Relaxed structures from a DFT study of Te on As's site in BAs (F-43m)

They can include metastable forms and reference structures, such as a clean host or a free molecule. Learned potentials proposed many of the starting structures, and made any amorphous part.

A periodic cell (As26B27Te, charge +1), relaxed in r2SCAN:
54
Lattice="-7.1767 0 7.1767 0 7.1767 7.1767 -7.1767 7.1767 0" pbc="T T T"
B -2.397 2.392 0.004
B -4.783 4.778 0.004
B -2.393 0.008 2.389
B -4.782 2.394 2.395
B -7.168 4.78 2.389
B -2.389 4.785 2.407
B -0.082 2.482 2.475
B -4.696 7.09 2.475
As -3.588 3.586 3.585
As -5.982 5.96 3.607
As -8.392 8.372 3.607
B -2.391 2.402 4.792
B -9.566 4.786 4.782
B -4.773 4.784 4.791
B -0.007 4.787 4.791
B -7.17 7.183 4.791
B -2.387 7.17 4.792
B -4.786 9.566 4.79
As -5.99 3.609 5.957
As -8.371 5.982 5.971
As -3.587 5.984 5.982
As -10.744 8.365 5.957
As -5.977 8.374 5.982
As -8.368 10.764 5.983
B -4.71 2.469 7.099
B -0.07 7.103 7.097
B -7.173 4.795 7.181
B -2.389 4.786 7.175
B -9.559 7.18 7.181
B -4.782 7.179 7.181
B -7.173 9.569 7.181
As -8.393 3.614 8.358
As -10.739 5.958 8.359
As -5.979 5.989 8.369
Te -13.155 8.373 8.381
As -8.366 8.373 8.368
As -3.591 8.376 8.368
As -10.743 10.786 8.374
As -5.976 10.76 8.367
As -8.388 13.139 8.374
B -4.787 4.792 9.566
B -7.175 7.179 9.571
B -9.563 9.565 9.566
As -8.367 5.985 10.761
As -10.74 8.377 10.784
As -5.978 8.374 10.755
As -13.15 10.79 10.784
As -8.373 10.768 10.757
As -10.76 13.158 10.756
B -4.783 7.181 11.954
B -7.172 9.568 11.953
As -8.388 8.385 13.133
As -10.762 10.767 13.147
As -13.142 13.139 13.132

A periodic cell (As26B27Te, atomic moments summing to 0.4 μB), relaxed in r2SCAN:
54
Lattice="-7.1767 0 7.1767 0 7.1767 7.1767 -7.1767 7.1767 0" pbc="T T T"
B -4.783 2.392 2.394
B -2.39 4.784 2.401
B -0.08 2.473 2.467
B -4.702 7.094 2.467
As -3.589 3.585 3.578
As -5.983 5.96 3.594
As -8.39 8.369 3.594
B -4.784 0.004 4.788
B -7.173 2.387 4.787
B -2.388 2.4 4.786
B -9.567 4.784 4.782
B -4.773 4.786 4.786
B -0.008 4.781 4.785
B -7.172 7.179 4.786
B -2.393 7.169 4.784
B -4.785 9.565 4.786
As -5.983 3.608 5.951
As -8.369 5.981 5.966
As -3.586 5.98 5.973
As -10.744 8.369 5.952
As -5.978 8.372 5.974
As -8.371 10.765 5.974
B -4.691 2.486 7.101
B -0.089 7.083 7.103
B -7.172 4.79 7.179
B -9.562 7.18 7.178
B -4.781 7.175 7.178
B -7.176 9.568 7.177
B -2.396 9.564 7.178
B -9.568 11.96 7.176
B -4.785 11.955 7.178
Te -13.155 8.373 8.35
As -8.391 3.608 8.352
As -10.743 5.96 8.351
As -5.977 5.985 8.364
As -8.367 8.374 8.363
As -3.591 8.37 8.364
As -10.742 10.787 8.367
As -5.981 10.76 8.363
As -8.393 13.132 8.366
B -4.783 4.789 9.568
B -7.175 7.177 9.571
B -2.394 7.177 9.567
B -9.563 9.567 9.568
B -7.174 11.955 9.567
As -8.368 5.983 10.754
As -10.746 8.376 10.769
As -5.978 8.372 10.756
As -13.151 10.784 10.77
As -8.37 10.764 10.755
As -10.764 13.158 10.754
As -8.391 8.375 13.127
As -10.764 10.763 13.143
As -13.151 13.135 13.127

A periodic cell (As63B64Te, atomic moments summing to 0.4 μB), relaxed in r2SCAN:
128
Lattice="-9.5689 0 9.5689 0 9.5689 9.5689 -9.5689 9.5689 0" pbc="T T T"
B -4.788 2.392 2.395
B -7.174 4.782 2.392
B -2.405 4.791 2.398
B -4.777 7.167 2.394
B -0.096 2.469 2.488
B -7.097 9.491 2.473
As -3.593 3.591 3.592
As -5.977 5.98 3.59
As -8.38 8.353 3.613
As -10.796 10.765 3.621
B -7.171 2.391 4.779
B -2.406 2.391 4.797
B -4.786 4.78 4.784
B -0.007 4.791 4.795
B -11.96 7.177 4.781
B -7.171 7.165 4.792
B -2.392 7.173 4.783
B -9.57 9.569 4.79
B -4.775 9.563 4.792
B -7.18 11.958 4.789
As -5.976 3.59 5.977
As -8.374 5.982 5.979
As -3.589 5.981 5.979
As -10.765 8.374 5.982
As -5.979 8.373 5.982
As -13.16 10.768 5.979
As -8.377 10.768 5.985
As -10.769 13.159 5.982
B -4.773 2.39 7.163
B -7.167 4.791 7.162
B -9.569 7.173 7.177
B -4.786 7.172 7.175
B -0.006 7.166 7.168
B -11.96 9.567 7.174
B -7.176 9.566 7.176
B -2.402 9.562 7.165
B -9.573 11.96 7.177
B -4.786 11.96 7.176
B -11.96 14.349 7.175
B -7.178 14.353 7.177
As -8.374 3.615 8.344
As -15.517 10.765 8.342
As -10.764 5.98 8.372
As -5.978 5.984 8.37
As -13.156 8.374 8.369
As -8.374 8.374 8.371
As -3.594 8.373 8.37
As -10.765 10.766 8.37
As -5.982 10.767 8.372
As -13.156 13.159 8.367
As -8.375 13.159 8.371
As -10.767 15.548 8.37
B -7.07 2.478 9.468
B -0.089 9.481 9.486
B -9.567 4.781 9.571
B -4.773 4.791 9.561
B -11.959 7.173 9.567
B -7.173 7.174 9.565
B -2.403 7.164 9.562
B -14.345 9.569 9.566
B -9.57 9.565 9.567
B -4.789 9.565 9.567
B -11.958 11.96 9.562
B -7.176 11.96 9.567
B -2.397 11.955 9.571
B -9.571 14.349 9.565
B -4.786 14.352 9.568
B -7.179 16.741 9.569
As -10.791 3.615 10.765
As -13.159 5.984 10.765
As -8.374 5.986 10.764
As -15.524 8.358 10.758
As -10.764 8.372 10.764
As -5.981 8.373 10.764
Te -17.947 10.782 10.757
As -13.151 10.767 10.761
As -8.374 10.766 10.763
As -3.598 10.767 10.767
As -15.516 13.186 10.765
As -10.764 13.158 10.762
As -5.98 13.159 10.764
As -8.375 15.546 10.763
As -13.159 15.552 10.764
As -10.793 17.92 10.768
B -7.178 4.783 11.957
B -9.572 7.172 11.962
B -4.787 7.174 11.959
B -11.959 9.564 11.96
B -7.176 9.567 11.96
B -2.399 9.569 11.96
B -14.344 11.956 11.956
B -9.569 11.959 11.959
B -11.959 14.352 11.957
B -9.568 16.739 11.957
As -10.768 5.983 13.159
As -13.156 8.372 13.158
As -8.373 8.373 13.155
As -15.524 10.777 13.18
As -10.764 10.766 13.155
As -5.979 10.766 13.156
As -17.944 13.184 13.183
As -13.155 13.162 13.156
As -8.372 13.159 13.155
As -15.548 15.551 13.156
As -10.765 15.552 13.156
As -13.161 17.942 13.157
B -7.177 7.173 14.35
B -9.57 9.564 14.349
B -11.959 11.958 14.35
B -9.568 14.35 14.35
B -4.786 9.566 14.351
B -14.354 14.351 14.351
As -10.766 8.373 15.545
As -13.158 10.768 15.548
As -8.371 10.767 15.54
As -10.765 13.16 15.547
As -17.944 15.553 15.549
As -13.158 15.553 15.546
As -15.548 17.942 15.545
As -15.549 13.163 15.55
B -7.174 9.568 16.735
B -9.567 11.954 16.738
B -11.96 14.352 16.743
B -14.353 16.744 16.743
As -10.788 10.771 17.917
As -13.157 13.161 17.941
As -15.549 15.555 17.94
As -17.94 17.925 17.917

A periodic cell (As63B64Te, charge +1), relaxed in r2SCAN:
128
Lattice="-9.5689 0 9.5689 0 9.5689 9.5689 -9.5689 9.5689 0" pbc="T T T"
B -4.784 4.783 0.003
B -2.404 4.797 2.4
B -4.774 7.167 2.398
B -0.086 2.475 2.478
B -7.095 9.485 2.474
As -3.594 3.589 3.588
As -5.98 5.974 3.587
As -8.377 8.345 3.615
As -10.794 10.761 3.617
B -4.786 0.004 4.782
B -2.405 2.401 4.798
B -9.564 4.782 4.783
B -4.783 4.787 4.784
B -0.008 4.797 4.796
B -11.961 7.177 4.783
B -7.169 7.165 4.796
B -2.393 7.177 4.784
B -9.568 9.57 4.791
B -4.774 9.562 4.795
B -7.178 11.961 4.79
As -5.98 3.589 5.973
As -8.373 5.981 5.98
As -3.588 5.981 5.979
As -10.767 8.369 5.983
As -5.981 8.373 5.986
As -13.157 10.764 5.981
As -8.373 10.765 5.984
As -10.766 13.158 5.987
B -4.772 2.401 7.164
B -11.961 4.783 7.177
B -7.167 4.798 7.164
B -2.393 4.787 7.175
B -9.565 7.178 7.178
B -4.784 7.177 7.175
B -0.007 7.166 7.164
B -11.959 9.572 7.177
B -7.177 9.57 7.178
B -2.404 9.561 7.164
B -9.569 11.962 7.178
B -4.785 11.958 7.177
B -7.18 14.352 7.177
As -8.376 3.617 8.344
As -15.522 10.759 8.342
As -10.766 5.984 8.37
As -5.98 5.988 8.372
As -13.153 8.369 8.369
As -8.372 8.375 8.373
As -3.594 8.373 8.372
As -10.763 10.765 8.373
As -5.982 10.764 8.374
As -13.15 13.158 8.371
As -8.373 13.155 8.374
As -10.765 15.544 8.372
B -7.088 2.479 9.479
B -0.084 9.484 9.486
B -9.569 4.79 9.569
B -4.772 4.797 9.56
B -11.96 7.177 9.571
B -7.178 7.179 9.569
B -2.405 7.165 9.561
B -14.346 9.569 9.567
B -9.569 9.57 9.569
B -4.787 9.569 9.569
B -11.959 11.961 9.568
B -7.177 11.961 9.569
B -2.397 11.959 9.57
B -9.569 14.351 9.568
B -7.178 16.737 9.568
As -10.791 3.616 10.762
As -13.157 5.981 10.765
As -8.374 5.984 10.763
As -15.524 8.347 10.758
As -10.764 8.374 10.765
As -5.982 8.374 10.763
Te -17.939 10.77 10.76
As -13.153 10.764 10.763
As -8.373 10.765 10.763
As -3.592 10.764 10.764
As -15.522 13.185 10.767
As -10.762 13.154 10.764
As -5.982 13.155 10.764
As -13.157 15.549 10.765
As -8.373 15.544 10.764
As -10.792 17.914 10.768
B -7.178 4.792 11.959
B -9.569 7.179 11.96
B -4.786 7.178 11.957
B -11.959 9.57 11.96
B -7.178 9.57 11.959
B -2.4 9.569 11.96
B -14.346 11.961 11.959
B -9.568 11.96 11.96
B -4.786 11.961 11.96
B -11.959 14.352 11.957
B -7.176 14.351 11.96
B -9.569 16.737 11.96
As -10.765 5.987 13.158
As -13.152 8.373 13.156
As -8.373 8.374 13.155
As -15.524 10.769 13.182
As -10.763 10.764 13.155
As -5.982 10.765 13.153
As -17.939 13.185 13.182
As -13.153 13.16 13.159
As -8.371 13.154 13.154
As -10.767 15.543 13.16
As -15.547 15.554 13.159
As -13.162 17.938 13.159
B -7.18 7.178 14.351
B -9.568 9.569 14.35
B -11.96 11.958 14.351
B -7.176 11.961 14.35
B -14.354 14.353 14.352
As -10.765 8.373 15.542
As -13.157 10.765 15.548
As -8.373 10.765 15.544
As -10.767 13.158 15.545
As -17.941 15.55 15.549
As -13.156 15.548 15.548
As -15.546 17.937 15.543
As -15.547 13.159 15.552
B -7.177 9.568 16.736
B -9.568 11.96 16.739
B -14.353 16.745 16.744
As -10.79 10.766 17.915
As -13.16 13.157 17.939
As -15.546 15.544 17.938
As -17.938 17.916 17.915

A periodic cell (As26B27Te, charge +1), relaxed in HSE06:
54
Lattice="-7.1767 0 7.1767 0 7.1767 7.1767 -7.1767 7.1767 0" pbc="T T T"
B -2.397 2.392 0.004
B -4.783 4.778 0.004
B -2.393 0.008 2.389
B -4.782 2.394 2.395
B -7.168 4.78 2.389
B -2.389 4.785 2.407
B -0.082 2.482 2.475
B -4.696 7.09 2.475
As -3.588 3.586 3.585
As -5.982 5.96 3.607
As -8.392 8.372 3.607
B -2.391 2.402 4.792
B -9.566 4.786 4.782
B -4.773 4.784 4.791
B -0.007 4.787 4.791
B -7.17 7.183 4.791
B -2.387 7.17 4.792
B -4.786 9.566 4.79
As -5.99 3.609 5.957
As -8.371 5.982 5.971
As -3.587 5.984 5.982
As -10.744 8.365 5.957
As -5.977 8.374 5.982
As -8.368 10.764 5.983
B -4.71 2.469 7.099
B -0.07 7.103 7.097
B -7.173 4.795 7.181
B -2.389 4.786 7.175
B -9.559 7.18 7.181
B -4.782 7.179 7.181
B -7.173 9.569 7.181
As -8.393 3.614 8.358
As -10.739 5.958 8.359
As -5.979 5.989 8.369
Te -13.155 8.373 8.381
As -8.366 8.373 8.368
As -3.591 8.376 8.368
As -10.743 10.786 8.374
As -5.976 10.76 8.367
As -8.388 13.139 8.374
B -4.787 4.792 9.566
B -7.175 7.179 9.571
B -9.563 9.565 9.566
As -8.367 5.985 10.761
As -10.74 8.377 10.784
As -5.978 8.374 10.755
As -13.15 10.79 10.784
As -8.373 10.768 10.757
As -10.76 13.158 10.756
B -4.783 7.181 11.954
B -7.172 9.568 11.953
As -8.388 8.385 13.133
As -10.762 10.767 13.147
As -13.142 13.139 13.132

A periodic cell (As26B27Te, net moment 1 μB), relaxed in HSE06:
54
Lattice="-7.1767 0 7.1767 0 7.1767 7.1767 -7.1767 7.1767 0" pbc="T T T"
B -4.783 2.392 2.394
B -2.39 4.784 2.401
B -0.08 2.473 2.467
B -4.702 7.094 2.467
As -3.589 3.585 3.578
As -5.983 5.96 3.594
As -8.39 8.369 3.594
B -4.784 0.004 4.788
B -7.173 2.387 4.787
B -2.388 2.4 4.786
B -9.567 4.784 4.782
B -4.773 4.786 4.786
B -0.008 4.781 4.785
B -7.172 7.179 4.786
B -2.393 7.169 4.784
B -4.785 9.565 4.786
As -5.983 3.608 5.951
As -8.369 5.981 5.966
As -3.586 5.98 5.973
As -10.744 8.369 5.952
As -5.978 8.372 5.974
As -8.371 10.765 5.974
B -4.691 2.486 7.101
B -0.089 7.083 7.103
B -7.172 4.79 7.179
B -9.562 7.18 7.178
B -4.781 7.175 7.178
B -7.176 9.568 7.177
B -2.396 9.564 7.178
B -9.568 11.96 7.176
B -4.785 11.955 7.178
Te -13.155 8.373 8.35
As -8.391 3.608 8.352
As -10.743 5.96 8.351
As -5.977 5.985 8.364
As -8.367 8.374 8.363
As -3.591 8.37 8.364
As -10.742 10.787 8.367
As -5.981 10.76 8.363
As -8.393 13.132 8.366
B -4.783 4.789 9.568
B -7.175 7.177 9.571
B -2.394 7.177 9.567
B -9.563 9.567 9.568
B -7.174 11.955 9.567
As -8.368 5.983 10.754
As -10.746 8.376 10.769
As -5.978 8.372 10.756
As -13.151 10.784 10.77
As -8.37 10.764 10.755
As -10.764 13.158 10.754
As -8.391 8.375 13.127
As -10.764 10.763 13.143
As -13.151 13.135 13.127

A periodic cell (As26B27Te, charge +1), relaxed in DD-RSH-CAM:
54
Lattice="-7.1767 0 7.1767 0 7.1767 7.1767 -7.1767 7.1767 0" pbc="T T T"
B -2.397 2.392 0.004
B -4.783 4.778 0.004
B -2.393 0.008 2.389
B -4.782 2.394 2.395
B -7.168 4.78 2.389
B -2.389 4.785 2.407
B -0.082 2.482 2.475
B -4.696 7.09 2.475
As -3.588 3.586 3.585
As -5.982 5.96 3.607
As -8.392 8.372 3.607
B -2.391 2.402 4.792
B -9.566 4.786 4.782
B -4.773 4.784 4.791
B -0.007 4.787 4.791
B -7.17 7.183 4.791
B -2.387 7.17 4.792
B -4.786 9.566 4.79
As -5.99 3.609 5.957
As -8.371 5.982 5.971
As -3.587 5.984 5.982
As -10.744 8.365 5.957
As -5.977 8.374 5.982
As -8.368 10.764 5.983
B -4.71 2.469 7.099
B -0.07 7.103 7.097
B -7.173 4.795 7.181
B -2.389 4.786 7.175
B -9.559 7.18 7.181
B -4.782 7.179 7.181
B -7.173 9.569 7.181
As -8.393 3.614 8.358
As -10.739 5.958 8.359
As -5.979 5.989 8.369
Te -13.155 8.373 8.381
As -8.366 8.373 8.368
As -3.591 8.376 8.368
As -10.743 10.786 8.374
As -5.976 10.76 8.367
As -8.388 13.139 8.374
B -4.787 4.792 9.566
B -7.175 7.179 9.571
B -9.563 9.565 9.566
As -8.367 5.985 10.761
As -10.74 8.377 10.784
As -5.978 8.374 10.755
As -13.15 10.79 10.784
As -8.373 10.768 10.757
As -10.76 13.158 10.756
B -4.783 7.181 11.954
B -7.172 9.568 11.953
As -8.388 8.385 13.133
As -10.762 10.767 13.147
As -13.142 13.139 13.132

A periodic cell (As26B27Te, net moment 1 μB), relaxed in DD-RSH-CAM:
54
Lattice="-7.1767 0 7.1767 0 7.1767 7.1767 -7.1767 7.1767 0" pbc="T T T"
B -4.783 2.392 2.394
B -2.39 4.784 2.401
B -0.08 2.473 2.467
B -4.702 7.094 2.467
As -3.589 3.585 3.578
As -5.983 5.96 3.594
As -8.39 8.369 3.594
B -4.784 0.004 4.788
B -7.173 2.387 4.787
B -2.388 2.4 4.786
B -9.567 4.784 4.782
B -4.773 4.786 4.786
B -0.008 4.781 4.785
B -7.172 7.179 4.786
B -2.393 7.169 4.784
B -4.785 9.565 4.786
As -5.983 3.608 5.951
As -8.369 5.981 5.966
As -3.586 5.98 5.973
As -10.744 8.369 5.952
As -5.978 8.372 5.974
As -8.371 10.765 5.974
B -4.691 2.486 7.101
B -0.089 7.083 7.103
B -7.172 4.79 7.179
B -9.562 7.18 7.178
B -4.781 7.175 7.178
B -7.176 9.568 7.177
B -2.396 9.564 7.178
B -9.568 11.96 7.176
B -4.785 11.955 7.178
Te -13.155 8.373 8.35
As -8.391 3.608 8.352
As -10.743 5.96 8.351
As -5.977 5.985 8.364
As -8.367 8.374 8.363
As -3.591 8.37 8.364
As -10.742 10.787 8.367
As -5.981 10.76 8.363
As -8.393 13.132 8.366
B -4.783 4.789 9.568
B -7.175 7.177 9.571
B -2.394 7.177 9.567
B -9.563 9.567 9.568
B -7.174 11.955 9.567
As -8.368 5.983 10.754
As -10.746 8.376 10.769
As -5.978 8.372 10.756
As -13.151 10.784 10.77
As -8.37 10.764 10.755
As -10.764 13.158 10.754
As -8.391 8.375 13.127
As -10.764 10.763 13.143
As -13.151 13.135 13.127
